DFT results

- Ga2MnV3C2 (P-3m1, No. 164), P-3m1 order with 0% unlike pairs: r²SCAN net moment 0.30 μB/atom
- L12 Pt3V, +3% biaxial strain in the (001) plane: r2SCAN-L net moment 0.34 μB/atom; vs lab value: unstrained Pt3V (Pm-3m): saturation moment per atom 0.025 μB (4.2 K, high-field magnetization to 150 kOe)
- In12Mn (Im-3, No. 204): LDA net moment 0.27 μB/atom
- FeIr2Zn (P4/mmm): vdW-DF-cx (remark: not the ground state) net moment 0.45 μB/atom
- CuCaCl6 (R-3, No. 148): GGA-PBEsol net moment 0.13 μB/atom
- Cu2Co (I4/mmm, No. 139): WC net moment 0.55 μB/atom
- CrSbO4 (Cmmm, No. 65): HSE net moment 0.50 μB/atom
- Fe13Ge3 (Pm-3m), +3% uniaxial strain along [111]: r²SCAN net moment 1.97 μB/atom
- CrMn2Se6 (C2/m, No. 12): LDA net moment 0.90 μB/atom
- Al4PtCo3 (Im-3m, No. 229): WC net moment 0.15 μB/atom
- Al2CoFe (P4/mmm, No. 123): WC net moment 0.09 μB/atom
- Hf2FeIr3 (Cmmm), -0.75% uniaxial strain along [001]: GGA-PBEsol net moment 0.36 μB/atom
- Pd3V (P63/mmc, No. 194): LDA net moment 0.00 μB/atom
- MnRhSr2N (P4/mmm, No. 123): PBEsol+SOC net moment 0.84 μB/atom
- Sn2FeLa (Cmcm, No. 63): r²SCAN net moment 0.63 μB/atom
- CuIrFe4Ge2 (P-4m2, No. 115): rVV10 net moment 1.03 μB/atom
- Ni4PtCoMn4 (P4/m, No. 83): LDA (remark: not the ground state) net moment 1.45 μB/atom
- IrCsF6 (R-3m, No. 166), +1.5% uniaxial strain along [0001], other dimensions held: MN15-L net moment 0.25 μB/atom
- VBaAs2O8 (C2/m, No. 12), at 10 GPa: r²SCAN net moment 0.08 μB/atom
- Cr2BaO5 (Pmmn, No. 59), +3% uniaxial strain along [001]: r2SCAN+rVV10 net moment 0.00 μB/atom
- FeV2 (I4/mmm, No. 139): r²SCAN (remark: doubtful) net moment 0.09 μB/atom
- Fe2MoTiAs4 (Pm, No. 6): GGA-PBEsol net moment 0.46 μB/atom
- FeAlAg2Cl6I2 (P1, No. 1), spins ferromagnetic: B1WC net moment 0.42 μB/atom
- Ni6CoW (P4/mmm, No. 123): HSE net moment 0.40 μB/atom